DFT results

Crystal & Space group & Case & Method & Calculated bandgap energy [eV] & experiment \\
\hline
ZrNi5B2 & Immm & - & HISS & 0.0 & - \\
orthorhombic Cd2OSe & Pnma & (1 0 0) surface plane, film 6.0 angstroms in thickness & PBEsol+D3 & 0.5 & - \\
AgCuAl4 & P3m1 & (11-20) surface, 8.5 Å film & r²SCAN & 0.0 & - \\
trigonal Mg-Hf-Pt compound Mg2HfPt3 & P-3m1 & (10-10) surface plane, film 7.9 angstroms in thickness & PBEsol & 0.0 & - \\
monoclinic ordered MoSe1.5Te0.5 & Pm & free-standing 2D crystal, 1 monolayer & HSEsol & 0.3 & MoSe1.5Te0.5 (alloy, P63/mmc): optical gap = 1.42 eV (1 layer, photoluminescence peak) \\
Co2PtNi2 & R-3m & - & r2SCAN+rVV10 & 0.0 & - \\
tetragonal Sc-Au-Cu compound Sc3Au2Cu & P4/mmm & - & rev-vdW-DF2 & 0.0 & - \\
trigonal AlSiCN & P3m1 & (11-20) surface plane, film 10.8 angstroms in thickness & HSEsol & 2.9 & - \\
orthorhombic Sr-Ag-Zn-In compound SrAgZn2In & Imm2 & (1 0 0) surface plane, film 8.7 angstroms in thickness & HSE06 & 0.0 & - \\
trigonal Pd-Ni-In compound PdNiIn3 & P-3m1 & (11-20) surface plane, film 4.4 angstroms in thickness & HSE12s & 0.0 & - \\
orthorhombic Th4N2Bi2SO & C222 & - & PBE0 & 1.2 & - \\
Cs3H2F & Immm & - & HSE06 & 3.8 & - \\
RuCo2Ni3Al6 & P2/m & (100) surface, 18.1 Å film & r²SCAN & 0.0 & - \\
Ir3B2 & Fdd2 & (010) surface, 12.0 Å film & HSE06 & 0.0 & - \\
tetragonal Co-Pt-Al compound Co4PtAl5 & P4/mmm & - & LDA & 0.0 & - \\
monoclinic ordered Mg0.25Zn0.5Hg0.25S0.25Te0.75 & Pm & - & LDA & 0.2 & - \\